copper monotelluride (P63/mmc) was studied in MACE-MPA-0 (machine-learned potential) (remark: doubtful: it includes the strain energy of another functional's geometry), where its relative energy vs. the Pmmn polymorph equals 99.15 meV atom⁻¹.
ordered MgSe0.5Te0.5 (Pmn21) was studied in r²SCAN, where its lowest optical phonon frequency at Γ (imaginary shown as negative) equals 44.91 cm^-1.
An isolated sheet of tungsten ditelluride was studied in PBEsol, where its ionization potential (IP) equals 4.75 eV.
Bi2Na2Te3Se (Imm2) was studied in PBEsol (remark: doubtful: it includes the strain energy of another functional's geometry), where its heat of formation equals -0.50 eV/atom.
Within PET-OMat-S (machine-learned potential), Heusler TiFe2Sn (Fm-3m) is found to have a cell volume per atom of 13.8 Å^3/atom. In the lab, it shows a volume of 14.01 Å³/atom (diffraction).
ordered CdSe0.8Te0.2 (I-4m2) was studied in PBEsol, where its cell volume per atom equals 29.4 Å^3/atom.
An isolated sheet of TiSeTe was studied in PBEsol, where its mean density of states in a window of roughly ±0.2 eV centred on EF equals 0.446 states/eV per atom and its mean 2D Young's modulus equals 49.80 N/m.
Ge3TiO8 (Immm) was studied in PBE, where its calculated band gap equals 1.70 eV.
Al3In2Sc3N8 (Cm) (Cm configuration, 67% heteroatomic pairs) was studied in HSEsol, where its calculated direct gap Eg,dir equals 3.230 eV.
PbSi5C3Ge3 (P3m1) (+2.25% uniaxial strain along [1-100]) was studied in MACE-MPA-0 (machine-learned potential), where its cell volume per atom equals 17.2 Å^3/atom.
aluminum thiophosphate (I222) (biaxially strained by +1.6% in the (001) plane) was studied in MACE-MPA-0+D3(BJ) (machine-learned potential) (remark: doubtful: it relaxed to a cell whose proportions differ from the given one's by over 8%), where its strain energy equals 2.365 meV atom⁻¹ and its mean in-plane normal stress in the tension-positive convention equals 0.973 GPa.
Within PET-OMat-S (machine-learned potential), Sn2AgPt (P-3m1) is found to have a heat of formation of -0.28 eV/atom.
Within r²SCAN+rVV10, NbAlPbLaO6 (F-43m) (-4.5% biaxial (001) strain at constant perpendicular cell length) is found to have a mean density of states in a window of roughly ±0.2 eV centred on EF of 0.445 states/eV per atom.
Within PBE, Al6Cu2Rh (C2/m) (under uniaxial strain of -1% in the [100] direction) (remark: doubtful) is found to have a mean density of states in a window of roughly ±0.2 eV centred on EF of 0.300 states/eV per atom.
Within r²SCAN, rock-salt NaCl (Fm-3m) (at 3 GPa) is found to have a Tm of 1500 K. As measured, NaCl (NaCl type, Fm-3m) at ambient pressure has a melting point of 1074 K.
AgAuTe4 (P2/c) (biaxially strained by -3% in the (100) plane) was studied in PBE+D3(BJ) (remark: doubtful), where its strain energy equals 11.55 meV atom⁻¹.